Ca₂Li₂Sn₃ (Cmcm); r²SCAN; formation energy: -0.6 eV atom⁻¹
Cu₃O₆V (Cmc2₁); r2SCAN+U; formation energy: -1.2 eV atom⁻¹
GeLiPt (P6₃/mmc); r2SCAN+rVV10; formation energy: -0.6 eV atom⁻¹
CuIn5S8 (F-43m); HSEsol; formation energy: -0.7 eV atom⁻¹
CoMnTe (F-43m); r²SCAN; formation energy: -0.1 eV atom⁻¹
L12 CrPt₃; r2SCAN+rVV10; formation energy: -0.3 eV atom⁻¹
PbHgSe (Cmme); LDA; formation energy: -0.3 eV atom⁻¹
Rh₃Y (P6₃/mmc); r²SCAN; formation energy: -0.6 eV atom⁻¹
Ba₅Cr₅O₁₄ (P3̄m1); r²SCAN; formation energy: -2.7 eV atom⁻¹
Hg2Tl6Sb (P-62m); r²SCAN; formation energy: 0.0 eV atom⁻¹
N₃Sc₄Sn (P6₃/mmc); r²SCAN; formation energy: -1.8 eV atom⁻¹
Sr2Rh3Sb (R-3m); r²SCAN; formation energy: -0.6 eV atom⁻¹
CdGeIn₂N₄ (Pmn2₁); r²SCAN; formation energy: -0.1 eV atom⁻¹
Ag₂Ca₃Ga₉ (Immm); r²SCAN; formation energy: -0.4 eV atom⁻¹
Ba₃Mg₂O₁₄Si₄Sr (Cm); r²SCAN; formation energy: -3.2 eV atom⁻¹
Au₃LaSi₂ (C2/m); r²SCAN; formation energy: -0.6 eV atom⁻¹
AgIn₃Sb₂Te₂ (P4̄m2); r2SCAN+rVV10; formation energy: -0.3 eV atom⁻¹
full-Heusler Co₂FeGe; r²SCAN; formation energy: -0.2 eV atom⁻¹ [observed: formation enthalpy = -46 kJ/mol, or -0.12 eV per atom (give or take 0.022, at 298 K, by direct synthesis calorimetry)]
YNiC2 (Amm2); r²SCAN; formation energy: -0.4 eV atom⁻¹
Br₆FeIr (P3̄1c); r2SCAN+U+rVV10; formation energy: -0.5 eV atom⁻¹
CuFO₄PRa (P2₁2₁2₁); r2SCAN+U; formation energy: -2.6 eV atom⁻¹
SrCa2(PO4)2 (R-3m); r²SCAN; formation energy: -3.1 eV atom⁻¹
ClNdPd (P3̄m1); r2SCAN+rVV10; formation energy: -1.6 eV atom⁻¹
InGeO3 (P-31m); r²SCAN; formation energy: -1.7 eV atom⁻¹
Co5Ru2Si (Pbam); r²SCAN; formation energy: 0.0 eV atom⁻¹
BaCu₄S₄ (P3̄m1); r2SCAN+rVV10; formation energy: -0.6 eV atom⁻¹
Cu₄P₂Y (R3̄m); r²SCAN; formation energy: -0.6 eV atom⁻¹
AlAsIn₂Se₃ (Cm); r2SCAN+rVV10; formation energy: -0.7 eV atom⁻¹
YTh3 (C2/m); r2SCAN+rVV10; formation energy: 0.0 eV atom⁻¹
ordered InAs₀.₂₅P₀.₇₅ (I4̄2m); r²SCAN; formation energy: -0.4 eV atom⁻¹
O₇Sc₂Sn₂ (C2/m); r²SCAN; formation energy: -2.6 eV atom⁻¹
BiSb₄Sc₅ (C2/m); r²SCAN; formation energy: -1.1 eV atom⁻¹